{"formula": "ordered W₀.₂Mo₀.₈", "sg": "#166", "xc": "LAK", "remark": "doubtful: it includes the strain energy of another functional's geometry", "energy of formation [eV/atom]": 0.5}
{"formula": "RbMo2O6", "sg": "Fd-3m", "xc": "DFT (LDA)", "energy of formation [eV/atom]": -2.3}
{"formula": "NiSi", "sg": "Fm-3m", "xc": "MACE-MPA-0 (machine-learned potential)", "energy of formation [eV/atom]": 0.0, "experimental value": "NiSi (Pnma): formation enthalpy -86.3 kJ/mol"}
{"formula": "perovskite potassium trifluorocobaltate(II)", "xc": "DFT-PBEsol", "energy of formation [eV/atom]": -2.1}
{"formula": "ordered Hf₀.₂Zr₀.₈S₂", "sg": "#166", "xc": "DFT-PBE", "energy of formation [eV/atom]": -1.3}
{"formula": "B₂NAs", "sg": "#187", "xc": "DFT (LDA)", "energy of formation [eV/atom]": 0.7}
{"formula": "ordered Ge₀.₃₇₅Si₀.₆₂₅", "sg": "#38", "xc": "PW91", "remark": "doubtful: it includes the strain energy of another functional's geometry", "energy of formation [eV/atom]": 0.0}
{"formula": "Hf3GeO8", "sg": "P-4m2", "xc": "DFT-PBE", "remark": "doubtful: it includes the strain energy of another functional's geometry", "energy of formation [eV/atom]": -2.9}
{"formula": "Hf2TiS6", "sg": "P-3m1", "xc": "PBE+D3(BJ)", "energy of formation [eV/atom]": -1.6}
{"formula": "TiWSi₄", "sg": "#38", "xc": "MS2", "remark": "doubtful: it includes the strain energy of another functional's geometry", "energy of formation [eV/atom]": -0.1}
{"formula": "Cu2ZnZrS4", "sg": "I-42m", "xc": "optB88-vdW", "remark": "doubtful: it includes the strain energy of another functional's geometry", "energy of formation [eV/atom]": -0.9}
{"formula": "A15 Cr3Pt", "sg": "Pm-3n", "case": "started as Pm-3n", "xc": "DFT-PBEsol", "energy of formation [eV/atom]": 0.0}
{"formula": "ordered GeZr₀.₅Ti₀.₅O₃", "sg": "#99", "xc": "revTPSS", "remark": "doubtful: it includes the strain energy of another functional's geometry", "energy of formation [eV/atom]": -2.2}
{"formula": "BiP", "sg": "P-6m2", "xc": "PBE+D3(BJ)", "energy of formation [eV/atom]": 0.2}
{"formula": "SnSeClI", "sg": "#8", "xc": "MACE-MPA-0 (machine-learned potential)", "remark": "doubtful: it includes the strain energy of another functional's geometry", "energy of formation [eV/atom]": -0.4}
{"formula": "In₅Sb₄Bi", "sg": "#119", "xc": "DFT-PBEsol", "remark": "doubtful: it includes the strain energy of another functional's geometry", "energy of formation [eV/atom]": 0.0}